Calculated properties

Crystal & Space group & Case & experiment & Theory & Remark & Result \\
\hline
GeSi2 & C2/m, no. 12 & under uniaxial strain of +3.6% in the [100] direction & - & LDA & - & softest optical mode frequency at q = 0 (negative if unstable) 106.0 cm-1 \\
WO3 & Pm-3m, no. 221 & - & WO3 (P21/c): volume 13.22 Å³/atom (diffraction) & PBE & - & mean atomic volume 14.0 Å³ per atom \\
ordered SnS0.4Se0.6 & R-3m, no. 166 & -3% axial strain along [100] at fixed cross-section & - & PBE & - & mean nearest-neighbour (NN) spacing 2.909 Å; smallest first-neighbour distance of selenium 2.964 Å; d_max from Se to its first coordination shell 3.004 Å \\
SrBiO2Br & Cmcm, no. 63 & - & a = 5.768, b = 12.825, c = 5.646 Å (diffraction, on the paper's own axes) & PBEsol & - & a-axis lattice constant 5.753 Å; cell parameter along the b axis 12.70 Å; lattice constant c 5.649 Å; theoretical density 6.574 g/cm^3; mean nearest-neighbour (NN) spacing 2.484 Å \\
ZnGePAs & R3m & +2% biaxial strain in the (0001) plane & - & PBE & - & mean atomic volume 22.9 Å³ per atom \\
CoRuV4 & P4/mmm, no. 123 & - & - & AM05 & - & DOS(EF) 1.577 states/eV per atom \\
KNi2F5 & Imma, no. 74 & - & - & PBE+U & - & a-axis lattice constant 6.094 Å; cell parameter along the b axis 7.325 Å; lattice constant c 10.57 Å \\
ZrTaW4N6 & P3m1, no. 156 & +1% (0001) biaxial strain & - & MACE-MPA-0 (machine-learned potential) & - & mean atomic volume 10.6 Å³ per atom \\
orthorhombic PtGe & - & +1% biaxial strain parallel to (001), zero out-of-plane strain & - & SevenNet-0 (machine-learned potential) & - & strain-induced change in total energy 2.475 meV/atom; avg. in-plane stress (+ = tension) 2.274 GPa \\
ordered Sn0.5Si0.5O2 & P-421m, no. 113 & - & - & PBE & without LO-TO splitting & top zone-centre optical mode 816 cm-1 \\
B1 NaI & - & +1% biaxial strain parallel to (111), zero out-of-plane strain & - & PET-OMAD-S+D3(BJ) (machine-learned potential) & - & strain-induced change in total energy 0.805 meV/atom; avg. in-plane stress (+ = tension) 0.415 GPa \\
CdZn2PAs & P4mm, no. 99 & - & - & LAK & - & DOS within ~0.2 eV of EF 0.179 states/eV per atom \\